Simulation summary

DFT (PBEsol) run on ZnCd in Fd-3m finished: DOS near EF (about ±0.2 eV) = 0.359 states/eV per atom, mean Fermi speed = 15.43 10⁵ m/s
rev-vdW-DF2 run on Ti₂Si₃C₅ in #160, on the lattice of Sn2Si3C5 finished: DOS near EF (about ±0.2 eV) = 0.412 states/eV per atom
DFT (PBE) run on Sc₃PbC in #221 finished: DOS near EF (about ±0.2 eV) = 0.503 states/eV per atom
RPBE run on Ga₂NP in #156 finished: DOS near EF (about ±0.2 eV) = 0.067 states/eV per atom
DFT (PBE) run on B2 RuAl in Pm-3m, +1.2% uniaxial strain along [001] finished: DOS near EF (about ±0.2 eV) = 0.808 states/eV per atom, mean Fermi speed = 5.446 10⁵ m/s, E_strained − E_unstrained = 1.333 meV/atom, uniaxial stress (+ tensile, − compressive) = 2.635 GPa
DFT-LDA run on CoPbH₃ in #63, at 4 GPa finished: DOS near EF (about ±0.2 eV) = 0.346 states/eV per atom
DFT-LDA run on TiNbCu₄ in #216 finished: DOS near EF (about ±0.2 eV) = 1.645 states/eV per atom
DFT (PBE) run on FeNiB₂ in #119, +2.4% biaxial strain in the (100) plane finished: DOS near EF (about ±0.2 eV) = 0.593 states/eV per atom, spin polarization near the Fermi level = -22.83 %, maximum atom-resolved spin moment = 1.379 μB, E_strained − E_unstrained = 10.84 meV/atom, average of the two in-plane principal stresses (tension taken as positive) = 8.938 GPa
WC run on NbZrTaO₆ in #156 finished: DOS near EF (about ±0.2 eV) = 0.719 states/eV per atom
DFT (PBEsol) run on TiMoIr₃Co₃ in #115, +1% biaxial strain in the (001) plane finished: DOS near EF (about ±0.2 eV) = 0.707 states/eV per atom, E_strained − E_unstrained = 3.724 meV/atom, average of the two in-plane principal stresses (tension taken as positive) = 4.775 GPa
DFT (PBE) run on BePbAs₂ in #160, -2.4% uniaxial strain along [11-20] finished: DOS near EF (about ±0.2 eV) = 0.130 states/eV per atom, E_strained − E_unstrained = 3.707 meV/atom, uniaxial stress (+ tensile, − compressive) = -1.977 GPa
DFT (PBE) run on EuGe2-type CaSi₂ finished: DOS near EF (about ±0.2 eV) = 0.199 states/eV per atom, mean Fermi speed = 6.506 10⁵ m/s
DFT (PBE) run on Fe₃Co₃Zn₂C₂ in #99 finished: DOS near EF (about ±0.2 eV) = 0.704 states/eV per atom, spin polarization near the Fermi level = -70.19 %, maximum atom-resolved spin moment = 1.365 μB
DFT (PBEsol) run on TaVN₂ in #25 (remark: doubtful) finished: DOS near EF (about ±0.2 eV) = 0.097 states/eV per atom
DFT (PBE) run on GeC in #6, -0.5% uniaxial strain along [100] finished: DOS near EF (about ±0.2 eV) = 0.232 states/eV per atom
DFT (PBEsol) run on CoSb₂ in #58, -3% biaxial strain in the (010) plane, other dimensions held finished: DOS near EF (about ±0.2 eV) = 0.270 states/eV per atom, E_strained − E_unstrained = 33.93 meV/atom, average of the two in-plane principal stresses (tension taken as positive) = -9.874 GPa
r2SCAN+rVV10 run on TiN in #225, on the lattice of HfN finished: DOS near EF (about ±0.2 eV) = 0.538 states/eV per atom, mean Fermi speed = 5.885 10⁵ m/s
r2SCAN meta-GGA run on La2PtAuAl6 in Cm (remark: doubtful) finished: DOS near EF (about ±0.2 eV) = 0.344 states/eV per atom
DFT-LDA run on K2BiNbO6 in P4/mmm (remark: doubtful) finished: DOS near EF (about ±0.2 eV) = 0.198 states/eV per atom
DFT (PBEsol) run on WMo in #65, +2% biaxial strain in the (001) plane, other dimensions held (remark: doubtful: the k-mesh, or the interpolation on it, may be too coarse) finished: DOS near EF (about ±0.2 eV) = 0.551 states/eV per atom
PBE+D3(BJ) run on Ga₂Sb₂Se₃Te₃ in #8 finished: DOS near EF (about ±0.2 eV) = 0.177 states/eV per atom
DFT-LDA run on Co in Fm-3m finished: DOS near EF (about ±0.2 eV) = 1.287 states/eV per atom, mean Fermi speed = 3.392 10⁵ m/s, spin polarization near the Fermi level = -51.39 %, GH = 128.1 GPa, VRH Young's modulus = 332.5 GPa, elastic stiffness constant C11 = 373.7 GPa; vs expt.: Young's modulus 199.7 GPa (β (fcc), 298 K), C11 225 GPa (298 K); Co (hcp (A3), P63/mmc): shear modulus 79.92 GPa
RPBE run on NiCuAl₂ in #123 finished: DOS near EF (about ±0.2 eV) = 0.238 states/eV per atom, mean Fermi speed = 8.895 10⁵ m/s
RPBE run on Nb3TiN4 in P-6m2, on the lattice of Nb3VN4 finished: DOS near EF (about ±0.2 eV) = 0.333 states/eV per atom